Calculated properties

r2SCANh gives rhombohedral gallium(III) fluoride an a-axis length of 4.928 Å and a lattice constant c of 13.069 Å. As measured, it has a = 5.012, c = 12.99 Å (293 K, diffraction).

revPBE+D3 predicts that α-cadmium(II) sulfate has an a-axis length of 6.597 Å, a b of 4.749 Å and a lattice constant c of 4.793 Å. In the lab, CdSO4 (Pmn21) shows a = 6.558, b = 4.698, c = 4.719 Å (diffraction, on the paper's own axes).

OFR2 predicts that zirconium triselenide (ZrSe3) (space group No. 11) has an a-axis length of 5.404 Å, a b of 3.747 Å, a lattice constant c of 9.586 Å and a lattice angle β of 95.67 degrees. Experimentally, it has a = 5.411, b = 3.749, c = 9.44 Å (on the paper's own axes).

DFT (PBE) predicts that cubic diamond (carbon) has an a-axis length of 3.572 Å. In the lab, it shows a = 3.568 Å (diamond, 293 K).

hybrid DFT (HSE06) predicts that cubic thallous iodide has an a-axis length of 4.261 Å. In the lab, it shows a = 4.2 Å (CsCl type, 298 K).

DFT (r2SCAN) predicts that Cu4KAsS4 (space group No. 4) has an a-axis length of 6.508 Å, a b of 6.386 Å and a lattice constant c of 9.587 Å.

vdW-DF-cx predicts that rhodium monosilicide (RhSi) (space group No. 14) has an a-axis length of 4.586 Å, a b of 4.582 Å, a lattice constant c of 5.551 Å and a lattice angle β of 115.95 degrees. In the lab, RhSi (P21/c) shows a = 4.588, b = 4.568, c = 5.535 Å (on the paper's own axes).

AM05 gives Bi4GeTe7 (space group No. 164) an a-axis length of 4.347 Å and a lattice constant c of 24.110 Å. Experiment gives Bi4GeTe7 (P-3m1) a = 4.352, c = 23.925 Å (hexagonal).

MS2 predicts that ferroelectric lithium metaniobate has an a-axis length of 5.127 Å and a lattice constant c of 13.863 Å. Experiment gives it a = 5.148 Å (single crystal).

PBE0 gives perovskite KZnF3 (space group Pm-3m) an a-axis length of 4.076 Å. In the lab, KZnF3 (Pm-3m) shows a = 4.055 Å.

HSE06+D3 gives alpha-Zn2BaAs2 (space group No. 62) an a-axis length of 9.827 Å, a b of 4.178 Å and a lattice constant c of 10.745 Å. As measured, it has a = 10.01, b = 4.246, c = 10.91 Å (diffraction, on the paper's own axes).

PBE+D3 predicts that B2 rhodium aluminide has an a-axis length of 2.968 Å. In the lab, it shows a = 2.99 Å (CsCl type).

optB86b-vdW predicts that vanadium trichloride (VCl3) (space group No. 148) has an a-axis length of 5.935 Å and a lattice constant c of 17.256 Å. When it is measured, a = 6.012 Å (BiI3 type).

optB88-vdW gives ZrPd (space group Cmcm) an a-axis length of 3.391 Å, a b of 10.390 Å and a lattice constant c of 4.350 Å.

DFT (PBE) predicts that α-hexaboron monoxide has an a-axis length of 5.391 Å and a lattice constant c of 12.316 Å. When it is measured, a = 5.37, c = 12.31 Å (rhombohedral, hexagonal axes).

r2SCANh gives BaLiB9O15 (space group No. 167) an a-axis length of 10.996 Å and a lattice constant c of 17.032 Å. In experiments on it, a = 10.964, c = 17.033 Å (293 K, diffraction).